Computed values

## Ti-Nb-Mn-Ru compound TiNbMnRu (space group F$\bar{4}$3m, no. 216), (1 1 0) slab, 8.6 Å film
DFT-PBEsol results
density of states within about 0.2 eV of the Fermi energy: 0.871 states/eV per atom

## Zr-Ag-In compound ZrAg$_2$In (space group P4mm, no. 99), (1 1 0) slab, 9.0 Å film
DFT-HSE06 results
density of states within about 0.2 eV of the Fermi energy: 0.653 states/eV per atom

## Zr-Fe-Ag compound Zr$_4$FeAg, (110) slab, about 9 Å thick, with Ta for the outermost Zr
vdW-DF-cx results
density of states within about 0.2 eV of the Fermi energy: 1.144 states/eV per atom

## Co-Pt compound CoPt (space group I4$_1$/amd, no. 141)
DFT-HSE06 results
remark: doubtful: the run may have ended in a false, metastable or unconverged electronic or spin state
density of states within about 0.2 eV of the Fermi energy: 0.430 states/eV per atom
degree of spin polarisation around E$_F$: -47.53 %
largest on-site spin moment: 2.232 Bohr magnetons
observed: CoPt (P4/mmm): ordered moment 1.7 μB (powder, for Co, neutron diffraction)

## titanium cobalt nickel silicide Ti$_2$CoNi$_2$Si$_4$ (space group P3m1, no. 156), (11$\bar{2}$0) slab, 5.8 Å film
BEEF-vdW results
density of states within about 0.2 eV of the Fermi energy: 0.653 states/eV per atom

## La$_2$YRhPd$_2$Sn$_3$, (010) slab, about 13 Å thick ({10-10} on the underlying hexagonal axes)
DFT-HSE06 results
density of states within about 0.2 eV of the Fermi energy: 0.363 states/eV per atom

## Hf-Ta-Mo compound HfTa$_5$Mo$_4$ (space group P4/mmm, no. 123), (1 0 1) slab, 6.3 Å film
DFT-PBEsol results
density of states within about 0.2 eV of the Fermi energy: 1.175 states/eV per atom

## Ir-Co-Al compound Ir$_4$CoAl$_5$ (space group P4/mmm, no. 123), (1 1 0) slab, 8.4 Å film
HSE12s results
density of states within about 0.2 eV of the Fermi energy: 0.273 states/eV per atom
degree of spin polarisation around E$_F$: 15.23 %

## vanadium nickel silicide V$_2$NiSi$_2$ (space group C2/m, no. 12), (0 0 1) slab, 22.8 Å film
DFT-HSE06 results
density of states within about 0.2 eV of the Fermi energy: 0.352 states/eV per atom

## Ag-Cu compound Ag$_4$Cu (space group R$\bar{3}$m, no. 166), (0001) slab, 11.4 Å film
HSE12s results
density of states within about 0.2 eV of the Fermi energy: 0.249 states/eV per atom

## LaPd5Al2 (space group I4/mmm)
mTASK results
density of states within about 0.2 eV of the Fermi energy: 0.260 states/eV per atom

## Ti2Pt2In, (100) film, about 7 Å thick (on the ordered crystal's own axes), with Au for the outermost Pt
DFT (LDA) results
density of states within about 0.2 eV of the Fermi energy: 1.283 states/eV per atom

## NbNi8, (100) film, about 11 Å thick ({110} on the underlying cubic axes)
DFT (LDA) results
density of states within about 0.2 eV of the Fermi energy: 1.647 states/eV per atom

## Cu-In compound Cu$_5$In (space group Cmmm, no. 65)
DFT-r2SCAN results
density of states within about 0.2 eV of the Fermi energy: 0.304 states/eV per atom

## Pt$_5$NiGeSi$_2$(0 1 0) surface (space group Amm2, no. 38), 11.5 Å film
BEEF-vdW results
density of states within about 0.2 eV of the Fermi energy: 0.269 states/eV per atom

## YRhSb (space group F-43m), (110) surface, 4.6 Å film
N12 results
density of states within about 0.2 eV of the Fermi energy: 0.839 states/eV per atom

## Ba-Zn compound Ba$_2$Zn (space group I4/mcm, no. 140), (1 0 1) slab, 13.7 Å film
DFT-r2SCAN results
density of states within about 0.2 eV of the Fermi energy: 1.196 states/eV per atom

## scandium rhodium silicide ScRh$_2$Si$_2$ (space group I4/mmm, no. 139), (1 0 0) slab, 5.9 Å film
MGGAC results
density of states within about 0.2 eV of the Fermi energy: 0.463 states/eV per atom

## Ti-Pd-Zn compound TiPdZn$_2$ (space group F$\bar{4}$3m, no. 216)
DFT (LDA) results
density of states within about 0.2 eV of the Fermi energy: 0.510 states/eV per atom
average band velocity magnitude at E$_F$: 3.071 10⁵ m/s

## NiAuZn3 (space group P21/m)
HISS+SOC results
density of states within about 0.2 eV of the Fermi energy: 0.203 states/eV per atom

## V-Ru compound V$_8$Ru (space group I4/mmm, no. 139)
HISS results
density of states within about 0.2 eV of the Fermi energy: 0.917 states/eV per atom

## Co-Cu-Al compound CoCuAl$_2$ (space group Fm$\bar{3}$m, no. 225)
DFT-HSE06 results
density of states within about 0.2 eV of the Fermi energy: 0.383 states/eV per atom
average band velocity magnitude at E$_F$: 7.493 10⁵ m/s

## LuPtAl (space group Pnma), (100) surface, 10.0 Å film
rMS-RPBEl results
remark: doubtful
density of states within about 0.2 eV of the Fermi energy: 0.564 states/eV per atom

## Ta2Nb5 (space group R-3m), (0001) surface, 13.3 Å film
r2SCAN+SOC results
density of states within about 0.2 eV of the Fermi energy: 1.220 states/eV per atom